Simulation summary

- O3-NaCoO2 (R-3m, No. 166): PBE (remark: doubtful) average high-frequency dielectric constant 7.809
- RbI (Pm-3m, No. 221), same cell size and shape as KI: PBEsol average high-frequency dielectric constant 3.564, directionally averaged long-wavelength refractive index 1.888, signed birefringence (n_ε − n_ω) 0.000; vs measured: unstrained RbI (Fm-3m): electronic permittivity = 2.59; unstrained RbI (rocksalt, Fm-3m): refractive index = 1.65 (single crystal)
- Al4Se3S (Pm): PBE+D3(BJ) (remark: doubtful) average high-frequency dielectric constant 6.607, directionally averaged long-wavelength refractive index 2.570
- ordered W0.5Mo0.5O2 (P-6m2, No. 187): PBE+D3(BJ) (remark: doubtful) average high-frequency dielectric constant 9.312, directionally averaged long-wavelength refractive index 3.052
- TiSiO4 (F-43m, No. 216), at 3 GPa: PBE average high-frequency dielectric constant 2.566, directionally averaged long-wavelength refractive index 1.602, signed birefringence (n_ε − n_ω) 0.000
- MgTe3 (P-421m, No. 113): r2SCAN (remark: doubtful) average high-frequency dielectric constant 12.21, directionally averaged long-wavelength refractive index 3.494
- YSc4InN6 (Cm), +1.2% shear strain between [010] and [001]: PBEsol (remark: doubtful) average high-frequency dielectric constant 10.39, directionally averaged long-wavelength refractive index 3.224
- LiSe2O2Cl (Imm2, No. 44): PBE+D3(BJ) (remark: doubtful) average high-frequency dielectric constant 4.789, directionally averaged long-wavelength refractive index 2.188
- Zn2Cd4SeTe5 (Pmm2): PBEsol (remark: doubtful) average high-frequency dielectric constant 9.913, directionally averaged long-wavelength refractive index 3.148
- rocksalt KH: PBEsol average high-frequency dielectric constant 2.846, directionally averaged long-wavelength refractive index 1.687, signed birefringence (n_ε − n_ω) 0.000; vs measured: refractive index = 1.453 (cubic, at 589 nm)
- wurtzite LiBr (P63mc, No. 186): LDA average high-frequency dielectric constant 2.865, directionally averaged long-wavelength refractive index 1.693, signed birefringence (n_ε − n_ω) 0.013; vs measured: LiBr (Fm-3m): electronic permittivity = 3.16 (293 K), refractive index = 1.784 (at 589 nm, 298 K)
- wurtzite AlN (P63mc): LDA average high-frequency dielectric constant 4.531, directionally averaged long-wavelength refractive index 2.128, signed birefringence (n_ε − n_ω) 0.051; vs measured: electronic permittivity = 4.6, refractive index = 2.11 (at 1550 nm, 300 K)
- BaF2 (Fm-3m, No. 225), same cell size and shape as SrF2: PBE average high-frequency dielectric constant 2.576, directionally averaged long-wavelength refractive index 1.605, signed birefringence (n_ε − n_ω) 0.000; vs measured: unstrained BaF2 (cubic, Fm-3m): refractive index = 1.475 (at 589 nm); unstrained BaF2 (fluorite, Fm-3m): electronic permittivity = 2.15 (298 K)
- Ba2TiPbO6 (I4/m, No. 87), same cell size and shape as Ba2ZrPbO6: PBEsol (remark: doubtful) average high-frequency dielectric constant 6.698, directionally averaged long-wavelength refractive index 2.588
- cubic ZnS: r2SCAN average high-frequency dielectric constant 5.431, directionally averaged long-wavelength refractive index 2.330, signed birefringence (n_ε − n_ω) 0.000; vs measured: electronic permittivity = 5 (zincblende), refractive index = 2.3 (zincblende); ZnS (wurtzite, P63mc): size of the birefringence = 0.004 (single crystal, at 1400 nm)
- perovskite KMgF3, (001)-plane biaxial strain: +3%: PBE average high-frequency dielectric constant 2.051, directionally averaged long-wavelength refractive index 1.432, signed birefringence (n_ε − n_ω) -0.005; vs measured: unstrained KMgF3 (Pm-3m): electronic permittivity = 1.85 (single crystal, infrared reflectivity at room temperature), refractive index = 1.404 (at 632.8 nm)
- HfSnO4 (Cmmm), +1.6% biaxial strain in the (010) plane: PBE average high-frequency dielectric constant 4.567
- CsNaPb2Br6 (P4/mmm, No. 123): PBEsol (remark: doubtful) average high-frequency dielectric constant 4.526, directionally averaged long-wavelength refractive index 2.127
- w-BN (P63mc, No. 186): RPBE average high-frequency dielectric constant 4.619, directionally averaged long-wavelength refractive index 2.149, signed birefringence (n_ε − n_ω) 0.039; vs measured: BN (F-43m): electronic permittivity = 4.5; BN (hexagonal layered (hBN), P63/mmc): size of the birefringence = 0.9 (single crystal, at 250 nm, optically negative, imaging spectroscopic ellipsometry); BN (phase not stated): refractive index = 2.1
- willemite-II Si3N4 (I-43d, No. 220): PBE+D3 average high-frequency dielectric constant 4.692; vs measured: Si3N4 (P63/m): electronic permittivity = 4
- InGa3Se2S2 (P3m1, No. 156): PBE+D3(BJ) (remark: doubtful) average high-frequency dielectric constant 7.339, directionally averaged long-wavelength refractive index 2.709
- ordered AlP0.5As0.5 (P-4m2, No. 115), ε_[110] = +2%, uniaxial: PBEsol (remark: doubtful) average high-frequency dielectric constant 8.954
- ZrO2 (P42/nmc): PBEsol average high-frequency dielectric constant 5.594, directionally averaged long-wavelength refractive index 2.365, signed birefringence (n_ε − n_ω) -0.128; vs measured: electronic permittivity = 4.9 (tetragonal, average over directions); ZrO2 (baddeleyite, P21/c): size of the birefringence = 0.07 (single crystal, at 589 nm); ZrO2 (tetragonal, P42/nmc): refractive index = 2.05 (film, visible region, approximate)
- Ba2ScTaO6 (P4/mmm, No. 123): PBEsol (remark: doubtful) average high-frequency dielectric constant 5.168, directionally averaged long-wavelength refractive index 2.273